Simulation summary

Calculations on 3C-SiC (under 8 GPa pressure) with GGA-PBE yield a volume of 10.1 A^3/atom. In experiments on SiC (F-43m) at ambient pressure, the volume is 10.35 Å³/atom (diffraction).